Calculated properties

We ran r2SCAN meta-GGA on TaKSe3 [Cmc2_1, #36] and found that its mean atomic volume is 28.4 A^3/atom.
We ran r2SCAN meta-GGA on Tc3U3Th4 [P6_3mc, #186] and found that its mean atomic volume is 25.1 A^3/atom.
We ran r2SCAN meta-GGA on SrOs2Ge2 [I4/mmm] and found that its mean atomic volume is 19.1 A^3/atom.
We ran r2SCAN+U on CaMnC2O6 [P2_1/c, #14] and found that its mean atomic volume is 11.5 A^3/atom.
When BiLaLi2I6 [P2_1/m, #11] is calculated with r2SCAN meta-GGA, the mean atomic volume is 39.6 A^3/atom.
When BTON [Pmma, #51] is calculated with DFT (PBE), the mean atomic volume is 14.1 A^3/atom.
We ran r2SCAN+U on MgFeS2O8 [C2/m, #12] and found that its mean atomic volume is 11.3 A^3/atom.
We ran r2SCAN+rVV10 on ScHfZrCl7 [C2] and found that its mean atomic volume is 24.2 A^3/atom.
We ran r2SCAN meta-GGA on Ta2Hf3Ca2O13 [P1, #1] and found that its mean atomic volume is 11.8 A^3/atom.
When NiKPS4 [P4_2/mnm, #136] is calculated with r2SCAN+rVV10, the mean atomic volume is 25.6 A^3/atom.
We ran r2SCAN meta-GGA on Pb3V2O8 [R-3m] and found that its mean atomic volume is 14.5 A^3/atom. Measurements on Pb3V2O8 (R-3m) find a volume of 16.27 Å³/atom (diffraction).
We ran r2SCAN meta-GGA on Fe4TiB8 [Immm, #71] and found that its mean atomic volume is 8.1 A^3/atom.
When HfHgSe2 [R-3m, #166] is calculated with r2SCAN meta-GGA, the mean atomic volume is 28.3 A^3/atom.
When PtTl2I6 [P2_1/c, #14] is calculated with r2SCAN+rVV10, the mean atomic volume is 36.0 A^3/atom.
When Ca9Rb2Se9 [P4/nmm, #129] is calculated with r2SCAN meta-GGA, the mean atomic volume is 34.0 A^3/atom.
When Al2Be3C3 [P6_3/mmc, #194] is calculated with DFT (PBE), the mean atomic volume is 8.9 A^3/atom.
When InCuNiMn [F-43m, #216] is calculated with r2SCAN meta-GGA, the mean atomic volume is 14.1 A^3/atom.
We ran r2SCAN+D4 on WSb2O6 [Fmm2, #42] and found that its mean atomic volume is 13.9 A^3/atom. As measured, WSb2O6 (P-1) has a volume of 14.04 Å³/atom (295 K, diffraction).
When beryllium orthosilicate [I-42d, #122] is calculated with r2SCAN meta-GGA, the mean atomic volume is 8.1 A^3/atom. Experiment gives Be2SiO4 (R-3) a volume of 8.82 Å³/atom (diffraction).
We ran r2SCAN meta-GGA on TiCa3NaO5 [C2/m, #12] and found that its mean atomic volume is 12.7 A^3/atom.
We ran DFT (PBE) on ULaRb2Se4 [P2/m, #10] and found that its mean atomic volume is 33.5 A^3/atom.
We ran r2SCAN+rVV10 on RhAgRb2I6 [Fm-3m, #225] and found that its mean atomic volume is 36.0 A^3/atom.
We ran r2SCAN+rVV10 on Na4Ag3Cl7 [I4/mmm] and found that its mean atomic volume is 21.2 A^3/atom.
When Co4MnTiSi2 [R-3m, #166] is calculated with r2SCAN meta-GGA, the mean atomic volume is 11.3 A^3/atom.
When Cs2CoCrS4 [Fddd] is calculated with r2SCAN+rVV10, the mean atomic volume is 28.1 A^3/atom.
We ran r2SCAN meta-GGA on CsPrPt2 [R-3m] and found that its mean atomic volume is 32.0 A^3/atom.
When CuCl2 [C2/c] is calculated with r2SCAN+rVV10, the mean atomic volume is 20.5 A^3/atom. When CuCl2 (C2/m) is measured, the volume is 21.92 Å³/atom (diffraction).
When MoTiMn2O6 [P1, #1] is calculated with r2SCAN+U, the mean atomic volume is 11.3 A^3/atom.
We ran DFT (PBE) on InBaLiP2 [P2_1/c, #14] and found that its mean atomic volume is 25.3 A^3/atom.
When CuInSiTe4 [I-4] is calculated with r2SCAN+rVV10, the mean atomic volume is 30.9 A^3/atom.
When V2NaKO6 [C2/c, #15] is calculated with r2SCAN+U, the mean atomic volume is 16.4 A^3/atom. As measured, V2NaKO6 (C2/c) has a volume of 15.07 Å³/atom (296 K, diffraction).
We ran r2SCAN0 on potassium hexafluorophosphate [Fm-3m, #225] and found that its mean atomic volume is 18.9 A^3/atom. Measurements on KPF6 (Pa-3) find a volume of 14.32 Å³/atom (diffraction).